At the hybrid DFT (HSE06) level, MnO$_{4}$Si (I4$_{1}$md, tetragonal) shows a theoretical E$_{gap}$ of 2.47 eV. At the hybrid DFT (HSE06) level, Al$_{2}$O$_{5}$Zr (Pbam, orthorhombic) shows a theoretical E$_{gap}$ of 4.72 eV. At the DFT (r2SCAN) level, In$_{2}$Y$_{3}$ (P4/mbm, tetragonal) shows a theoretical E$_{gap}$ of 0.00 eV. At the hybrid DFT (HSE06) level, FeGa$_{3}$O$_{6}$ (P$\bar{6}$m2, hexagonal) shows a theoretical E$_{gap}$ of 3.11 eV. When Ga1.5Fe0.5O3 (alloy, C2/m) is measured, the band gap is 2.78 eV (film, doped, optical transmission). At the DFT (r2SCAN) level, AlN$_{3}$O$_{9}$ (P$\bar{3}$c1, trigonal) shows a theoretical E$_{gap}$ of 4.20 eV. According to hybrid DFT (HSE06), ordered Mg$_{0.5}$Cd$_{0.5}$O (R$\bar{3}$m, rhombohedral) has a theoretical E$_{gap}$ of 2.93 eV. At the r2SCAN+rVV10 level, Nb$_{2}$O$_{7}$Ru (P2$_{1}$/c, monoclinic) shows a theoretical E$_{gap}$ of 0.00 eV. At the r2SCAN+U level, AuHfO$_{5}$Ti (P2$_{1}$/c, monoclinic) shows a theoretical E$_{gap}$ of 1.33 eV. According to DFT (r2SCAN), CaS$_{4}$Sc$_{2}$ (Cmcm, orthorhombic) has a theoretical E$_{gap}$ of 1.16 eV. At the r2SCAN+rVV10 level, HgGe2Bi2 (I41/amd) shows a theoretical E$_{gap}$ of 0.00 eV. According to r2SCANh, LaAlO3 (P-1) has a theoretical E$_{gap}$ of 5.06 eV. When LaAlO3 (R-3c) is measured, the band gap is 5.6 eV (single crystal, optical measurement). According to r2SCAN+U, O$_{6}$V$_{2}$Zr (Pbcn, orthorhombic) has a theoretical E$_{gap}$ of 0.77 eV.